First-principles data

When SrTlMnO3 (Cmce) is calculated with PBE+U, the volume is 16.9 Å³ per atom.

In experiments on Ag (Fm-3m), the volume is 17.05 Å³/atom (293 K, diffraction). We ran CHGNet 0.3.0 (machine-learned potential) on Ag (Im-3m) and found that its volume is 18.0 Å³ per atom.

When unstrained RuGe0.5Si0.5 (alloy, P213) is measured, the band gap is 0.2 eV (electrical transport). We ran DFT (PBEsol) on ordered RuGe0.5Si0.5 (Pmn21) ((001) in-plane biaxial strain of +0.5%) and found that its calculated band gap is 0.00 eV.

We ran DFT (PBE) on Fe2ZnB2 (Cmmm) and found that its volume is 9.3 Å³ per atom.

We ran PET-OMAD-S (machine-learned potential) on Cu3Ag3Sn2 (Pmm2) ((001) in-plane biaxial strain of +2%) and found that its volume is 16.3 Å³ per atom.

When CaHfAl5Sb5 (Cm) (+1% biaxial strain in the (010) plane) is calculated with DFT (PBEsol), the volume is 22.9 Å³ per atom.

We ran r2SCAN meta-GGA on Cs2AgVO4 (Cmc21) and found that its net magnetic moment is 0.00 μB per atom.

We ran r2SCAN meta-GGA on TbP (I4/mmm) and found that its calculated band gap is 0.00 eV.

When TaGeSi (Pmc21) is calculated with PET-OMAD-S (machine-learned potential), the volume is 15.8 Å³ per atom.

We ran PBE+D3(BJ) on InGaAlN3 (P3m1) and found that its mean electron effective mass is 0.27 electron masses.

We ran r2SCAN meta-GGA on MnFeCo2 (P4mm) and found that its calculated band gap is 0.00 eV.

We ran GFN1-xTB (tight binding) on PbSi4C5 (P3m1) and found that its hole mass (harmonic mean over directions) is 1.532 m_e.

When Cs2TiF6 (P-3m1) ((0001) in-plane biaxial strain of -1.5%) is calculated with DFT (PBEsol), the calculated band gap is 5.04 eV.

When ordered Hf0.5Zr0.25Ti0.25O2 (P2/m) (+1.5% axial strain in the [001] direction) is calculated with WC, the calculated band gap is 2.35 eV.

When Ga2AlAs3 (P3m1) is calculated with DFT (PBE), the bulk modulus is 63 GPa.

When ordered HgS0.5Te0.5 (P63mc) is calculated with DFT (PBEsol), the lowest optical phonon at the zone centre (negative if imaginary) is 15.29 cm⁻¹.